Computed values

We ran DFT-PBEsol on B2 RuAl (#221) and found that its a-axis length is 2.976 Å, its calculated density is 8.070 g cm⁻³, its mean NN distance is 2.577 Å, its shortest bond length from Al to its first coordination sphere is 2.577 Å and its longest center-to-vertex distance in the Al coordination polyhedron is 2.577 Å. Experiment gives it a = 2.992 Å (diffraction) and a density of 7.95 g/cm³ (B2). When c-BN ((111) in-plane biaxial strain of +2%) is calculated with DFT-PBEsol, the a-axis length is 3.652 Å, the calculated density is 3.386 g cm⁻³, the mean NN distance is 1.559 Å, the shortest bond length from B to its first coordination sphere is 1.559 Å, the longest center-to-vertex distance in the B coordination polyhedron is 1.589 Å and the relative change in the (111) interplanar spacing is -0.321 %. When unstrained BN (c-BN, F-43m) is measured, a = 3.616 Å (298 K, X-ray structural analysis). When unstrained BN (cubic, F-43m) is measured, the density is 3.49 g/cm³ (polycrystal, compact pressed at 2440 C, no residual graphitic BN, water immersion). When the tantalum tungsten carbide TaWC (#156) is calculated with DFT-PBEsol, the a-axis length is 3.073 Å, the length of lattice vector c is 4.741 Å, the calculated density is 16.14 g cm⁻³ and the mean NN distance is 2.133 Å. When the lanthanum gold germanide LaAuGe (#186) (ε_[0001] = +0.8%, uniaxial) is calculated with DFT-r2SCAN, the a-axis length is 4.481 Å, the length of lattice vector c is 8.281 Å, the calculated density is 9.422 g cm⁻³, the mean NN distance is 2.803 Å, the shortest bond length from Ge to its first coordination sphere is 2.600 Å and the longest center-to-vertex distance in the Ge coordination polyhedron is 2.600 Å. Experimentally, unstrained LaAuGe (P63mc) has a = 4.462, c = 8.161 Å (diffraction). We ran DFT-PBEsol on the yttrium gallium nitride YGaN2 (#156) ((11-20) in-plane biaxial strain of -1.5%) and found that its a-axis length is 3.495 Å, its length of lattice vector c is 5.368 Å, its calculated density is 5.372 g cm⁻³, its mean NN distance is 2.005 Å, its shortest bond length from N to its first coordination sphere is 1.908 Å and its longest center-to-vertex distance in the N coordination polyhedron is 2.299 Å. We ran DFT-PBEsol on zinc-blende BeS (#216) (ε_[111] = +1.6%, uniaxial) and found that its a-axis length is 4.868 Å, its calculated density is 2.365 g cm⁻³, its mean NN distance is 2.103 Å, its shortest bond length from Be to its first coordination sphere is 2.103 Å, its longest center-to-vertex distance in the Be coordination polyhedron is 2.122 Å and its mean strain normal to the load axis is -0.263 %. Experimentally, unstrained BeS (cubic, F-43m) has a density of 2.36 g/cm³ (298 K). Experimentally, unstrained BeS (zinc blende, F-43m) has a = 4.863 Å (298 K, X-ray diffraction). We ran DFT-PBEsol on AlBNP (P3m1) and found that its a-axis length is 3.155 Å, its length of lattice vector c is 5.305 Å, its calculated density is 3.006 g cm⁻³, its mean NN distance is 1.766 Å, its shortest bond length from B to its first coordination sphere is 1.595 Å and its longest center-to-vertex distance in the B coordination polyhedron is 1.595 Å. When perovskite KZnF3 (Pm-3m) (at 6 GPa) is calculated with DFT-r2SCAN, the a-axis length is 3.971 Å, the calculated density is 4.282 g cm⁻³, the mean NN distance is 2.150 Å, the shortest bond length from F to its first coordination sphere is 1.986 Å, the longest center-to-vertex distance in the F coordination polyhedron is 1.986 Å and the volume change is -5.740 %. In the lab, KZnF3 (Pm-3m) at ambient pressure shows a = 4.055 Å. In the lab, KZnF3 (perovskite, Pm-3m) at ambient pressure shows a density of 4.02 g/cm³. When the lutetium cobalt boride LuCo3B2 (#191) is calculated with DFT-PBEsol, the a-axis length is 4.890 Å, the length of lattice vector c is 2.980 Å, the calculated density is 10.05 g cm⁻³, the mean NN distance is 2.181 Å and the mean interatomic distance between lutetium and its 20 nearest neighbouring atoms is 2.863 Å. Measurements on it find a = 4.959, c = 3.035 Å (diffraction). When intermetallic RuIr (#164) is calculated with DFT-PBEsol, the a-axis length is 2.710 Å, the length of lattice vector c is 8.617 Å, the calculated density is 17.77 g cm⁻³ and the mean NN distance is 2.628 Å. We ran DFT-PBEsol on the lithium zinc phosphide LiZnP (#216) (ε_[111] = -0.75%, uniaxial) and found that its a-axis length is 5.675 Å, its calculated density is 3.754 g cm⁻³, its mean NN distance is 2.447 Å, its shortest bond length from Zn to its first coordination sphere is 2.445 Å, its longest center-to-vertex distance in the Zn coordination polyhedron is 2.462 Å and its mean strain normal to the load axis is 0.133 %. In experiments on unstrained LiZnP (filled zincblende, F-43m), a = 5.76 Å. When intermetallic AgCuAl (#156) is calculated with DFT-PBEsol, the a-axis length is 2.806 Å, the length of lattice vector c is 6.395 Å, the calculated density is 7.554 g cm⁻³ and the mean NN distance is 2.597 Å. When alpha-Zr (#194) (ε_[11-20] = -1.2%, uniaxial) is calculated with DFT-PBEsol, the a-axis length is 3.184 Å, the length of lattice vector c is 5.139 Å, the calculated density is 6.774 g cm⁻³, the mean NN distance is 3.137 Å, the shortest bond length from Zr to its first coordination sphere is 3.137 Å and the longest center-to-vertex distance in the Zr coordination polyhedron is 3.184 Å. Experimentally, unstrained Zr (P63/mmc) has a density of 6490 kg/m³ (343 K). Experimentally, unstrained Zr (α, P63/mmc) has a = 3.23, c = 5.14 Å. We ran DFT-PBEsol on the titanium tungsten ruthenium carbide TiWRuC (#186) and found that its a-axis length is 2.936 Å, its length of lattice vector c is 13.34 Å, its calculated density is 11.50 g cm⁻³ and its mean NN distance is 2.240 Å. When wurtzite BeO (#186) (at 5 GPa) is calculated with DFT-PBEsol, the a-axis length is 2.675 Å, the length of lattice vector c is 4.344 Å, the calculated density is 3.085 g cm⁻³, the mean NN distance is 1.633 Å, the shortest bond length from Be to its first coordination sphere is 1.633 Å and the longest center-to-vertex distance in the Be coordination polyhedron is 1.641 Å. Experiment gives BeO (bromellite, P63mc) at ambient pressure a density of 3.0104 g/cm³ (X-ray density). Experiment gives BeO (hexagonal, P63mc) at ambient pressure a = 2.698, c = 4.38 Å. When hexagonal WC (P-6m2) (+2.4% uniaxial strain along [0001]) is calculated with DFT-PBEsol, the a-axis length is 2.886 Å, the length of lattice vector c is 2.895 Å, the calculated density is 15.57 g cm⁻³, the mean NN distance is 2.207 Å, the shortest bond length from C to its first coordination sphere is 2.207 Å and the longest center-to-vertex distance in the C coordination polyhedron is 2.207 Å. In the lab, unstrained WC (hexagonal, P-6m2) shows a density of 15.6 g/cm³. In the lab, unstrained WC (δ-WC, hexagonal, P-6m2) shows a = 2.906, c = 2.839 Å (298 K). When B2AsSb (#115) (at 8 GPa) is calculated with DFT-PBEsol, the a-axis length is 3.465 Å, the length of lattice vector c is 4.927 Å, the calculated density is 6.127 g cm⁻³, the mean NN distance is 2.098 Å, the shortest bond length from Sb to its first coordination sphere is 2.188 Å and the longest center-to-vertex distance in the Sb coordination polyhedron is 2.188 Å. When intermetallic NbRuRhAl (#99) is calculated with DFT-r2SCAN, the a-axis length is 3.005 Å, the length of lattice vector c is 6.443 Å, the calculated density is 9.245 g cm⁻³ and the mean NN distance is 2.615 Å. When the zirconium sulfide ZrS (#129) is calculated with DFT-PBEsol, the a-axis length is 3.574 Å, the length of lattice vector c is 5.412 Å, the calculated density is 5.924 g cm⁻³, the mean NN distance is 2.592 Å, the shortest bond length from Zr to its first coordination sphere is 2.592 Å and the longest center-to-vertex distance in the Zr coordination polyhedron is 2.765 Å. As measured, ZrS (P4/nmm) has a = 3.55, c = 6.31 Å (diffraction). We ran DFT-PBEsol on AlB2-type ZrB2 and found that its a-axis length is 3.154 Å, its length of lattice vector c is 3.508 Å, its calculated density is 6.199 g cm⁻³ and its mean NN distance is 2.057 Å. Experimentally, it has a = 3.17 Å (AlB2 type) and a density of 6.09 g/cm³ (AlB2 type, X-ray density). We ran DFT-PBEsol on α-Sc (at 4 GPa) and found that its a-axis length is 3.212 Å, its length of lattice vector c is 4.968 Å, its calculated density is 3.364 g cm⁻³, its mean NN distance is 3.100 Å, its shortest bond length from Sc to its first coordination sphere is 3.100 Å and its longest center-to-vertex distance in the Sc coordination polyhedron is 3.212 Å. Experimentally, Sc (P63/mmc) at ambient pressure has a = 3.31, c = 5.27 Å (293 K). Experimentally, Sc (hexagonal, P63/mmc) at ambient pressure has a density of 2.99 g/cm³ (298 K). We ran DFT-PBEsol on hcp Ru (P63/mmc) (at 3 GPa) and found that its a-axis length is 2.681 Å, its length of lattice vector c is 4.238 Å, its calculated density is 12.72 g cm⁻³, its mean NN distance is 2.624 Å, its shortest bond length from Ru to its first coordination sphere is 2.624 Å and its longest center-to-vertex distance in the Ru coordination polyhedron is 2.681 Å. As measured, Ru (P63/mmc) at ambient pressure has a density of 12.2 g/cm³ (at STP). As measured, Ru (hexagonal close-packed, P63/mmc) at ambient pressure has a = 2.706 Å. We ran DFT-PBEsol on ordered CdSe0.5Te0.5 (#160) and found that its a-axis length is 4.450 Å, its length of lattice vector c is 21.80 Å, its calculated density is 5.748 g cm⁻³ and its mean NN distance is 2.681 Å. When NaTl-type LiZn (Fd-3m) is calculated with DFT-PBEsol, the a-axis length is 6.059 Å, the calculated density is 4.319 g cm⁻³, the mean NN distance is 2.624 Å, the shortest bond length from Li to its first coordination sphere is 2.624 Å and the longest center-to-vertex distance in the Li coordination polyhedron is 2.624 Å. Experimentally, LiZn (Fd-3m) has a = 6.222 Å (NaTl type (B32)). We ran DFT-PBEsol on rock-salt TiN (#225) (at 2.5 GPa) and found that its a-axis length is 4.193 Å, its calculated density is 5.574 g cm⁻³, its mean NN distance is 2.097 Å, its shortest bond length from N to its first coordination sphere is 2.097 Å, its longest center-to-vertex distance in the N coordination polyhedron is 2.097 Å and its volume change is -0.808 %. As measured, TiN (Fm-3m) at ambient pressure has a density of 5.43 g/cm³ (theoretical density). As measured, TiN (NaCl type, Fm-3m) at ambient pressure has a = 4.238 Å. When BeTe (F-43m) (-1% uniaxial strain along [111]) is calculated with DFT-PBEsol, the a-axis length is 5.596 Å, the calculated density is 5.180 g cm⁻³, the mean NN distance is 2.414 Å, the shortest bond length from Te to its first coordination sphere is 2.414 Å, the longest center-to-vertex distance in the Te coordination polyhedron is 2.426 Å and the mean strain normal to the load axis is 0.179 %. Experimentally, unstrained BeTe (sphalerite, F-43m) has a = 5.626 Å (298 K). Experimentally, unstrained BeTe (zincblende, F-43m) has a density of 5.1 g/cm³. When ordered Ga0.5Al0.5P0.5Sb0.5 (#25) (ε_[010] = -3.6%, uniaxial) is calculated with DFT-PBEsol, the a-axis length is 4.096 Å, the cell parameter along the b axis is 3.946 Å, the length of lattice vector c is 5.896 Å, the calculated density is 4.346 g cm⁻³, the mean NN distance is 2.441 Å and the shortest bond length from Sb to its first coordination sphere is 2.575 Å. When RbLaO2 (R-3m) (at 2.5 GPa) is calculated with DFT-PBEsol, the a-axis length is 3.682 Å, the length of lattice vector c is 19.07 Å, the calculated density is 5.704 g cm⁻³, the mean NN distance is 2.552 Å, the shortest bond length from O to its first coordination sphere is 2.429 Å and the longest center-to-vertex distance in the O coordination polyhedron is 2.429 Å. In the lab, RbLaO2 (R-3m) at ambient pressure shows a = 3.739, c = 19.64 Å (diffraction). When calcite CaCO3 (ε_[0001] = -1.5%, uniaxial) is calculated with DFT-PBEsol, the a-axis length is 5.027 Å, the length of lattice vector c is 16.60 Å, the calculated density is 2.744 g cm⁻³, the mean NN distance is 1.505 Å, the shortest bond length from O to its first coordination sphere is 1.294 Å and the longest center-to-vertex distance in the O coordination polyhedron is 1.294 Å. As measured, unstrained CaCO3 (calcite, R-3c) has a = 4.98, c = 17.02 Å and a density of 2.71 g/cm³ (298 K). We ran DFT-PBEsol on the calcium carbide CaC2 (#139) and found that its a-axis length is 3.825 Å, its length of lattice vector c is 6.346 Å, its calculated density is 2.293 g cm⁻³, its mean NN distance is 1.688 Å, its shortest bond length from C to its first coordination sphere is 1.262 Å and its longest center-to-vertex distance in the C coordination polyhedron is 1.262 Å. Experiment gives CaC2 (I4/mmm) a = 3.878, c = 6.383 Å (tetragonal) and a density of 2.21 g/cm³ (tetragonal). We ran DFT-PBEsol on AlB2-type TaB2 (P6/mmm) and found that its a-axis length is 3.087 Å, its length of lattice vector c is 3.290 Å, its calculated density is 12.39 g cm⁻³, its mean NN distance is 1.997 Å and its mean interatomic distance between tantalum and its 12 nearest neighbouring atoms is 2.425 Å. Experiment gives it a = 3.088 Å (AlB2 type, X-ray diffraction) and a density of 12620 kg/m³ (hexagonal). When alpha-Ti ((0001) in-plane biaxial strain of -1.2%) is calculated with DFT-PBEsol, the a-axis length is 2.867 Å, the length of lattice vector c is 4.634 Å, the calculated density is 4.819 g cm⁻³, the mean NN distance is 2.848 Å, the shortest bond length from Ti to its first coordination sphere is 2.848 Å and the longest center-to-vertex distance in the Ti coordination polyhedron is 2.867 Å. When unstrained Ti (P63/mmc) is measured, a = 2.95, c = 4.683 Å (293 K). When unstrained Ti (α, hcp, P63/mmc) is measured, the density is 4.507 g/cm³.